First-principles data

| Formula | Symmetry | System | experiment | Functional | Remark | Result |
|---|---|---|---|---|---|---|
| IrPTe | P2₁3 | - | - | HSE06 hybrid DFT | - | computed VBM–CBM gap 1.53 eV |
| BaMgSe₂ | R3m | - | - | TASK | - | me* 0.61 m₀ |
| rock-salt scandium monoselenide | Fm3̄m | - | - | GW (G₀W₀@PBEsol) | - | computed VBM–CBM gap 0.00 eV |
| Mo₃SSe₃Te₂ | Cm | - | - | HSE06 hybrid DFT | - | computed VBM–CBM gap 1.29 eV |
| ordered Pt₃Si₀.₅Ge₀.₅ | I4̄2m | - | - | DFT (PBEsol) | - | formation energy -0.43 eV atom⁻¹ |
| MgSb₂Sr₂ | Cmc2₁ | uniaxially strained by -0.8% along [001] | - | DFT (PBEsol) | without LO-TO splitting | highest Γ-point phonon frequency 253 1/cm |
| CaAs2 | C2/m | - | - | HSE06 hybrid DFT | - | density of states within about 0.2 eV of the Fermi energy 0.195 states/eV per atom |
| AuP₂ | P2₁/c | - | - | evGW0@r2SCAN | - | computed VBM–CBM gap 0.26 eV |
| beta-HgS | F-43m | - | volume 25.05 Å³/atom (diffraction) | MS1 | - | V/N 26.2 Å3/atom |
| F₆FeLi | R3̄ | [0001], [112̄0] shear strain component = +1.8% | - | DFT (PBEsol) | - | max. atomic spin moment ms 2.217 μB; strain energy 0.209 meV per atom; tangential stress 0.314 GPa |
| As₂In₃P₂Sb | Amm2 | - | - | r2SCAN meta-GGA | - | calculated density 4.948 g/cm³; avg. NN distance rNN 2.607 Å; unit cell dimension a 4.433 Å; b 8.506 Å; unit cell dimension c 12.07 Å; average nearest-neighbor distance at the 4-coordinate Sb site 2.700 Å |
| antiperovskite tetramanganese nitride | Pm3̄m | at 6 gigapascals | Mn4N (Pm-3m) at ambient pressure: volume 11.57 Å³/atom (diffraction) | AM05 | - | V/N 9.8 Å3/atom |
| rhombohedral diantimony tritelluride | - | [11̄00], [112̄0] shear strain component = +3.6% | unstrained Sb2Te3 (rhombohedral, R-3m): highest zone-centre phonon 165 cm⁻¹ (Raman spectroscopy) | vdW-DF2 | without LO-TO splitting | highest Γ-point phonon frequency 146 1/cm |
| C₃Ge₅ | Cm | - | - | GFN1-xTB (tight binding) | without LO-TO splitting | highest Γ-point phonon frequency 984 1/cm |
| Hg₄Mg₂S₃Se₃ | P1 | - | - | r2SCAN meta-GGA | - | formation energy -0.68 eV atom⁻¹ |
| CdMgPd₃Si | R3m | uniaxially strained by -1.6% along [11̄00] | - | r2SCAN+rVV10 | - | density of states within about 0.2 eV of the Fermi energy 0.198 states/eV per atom |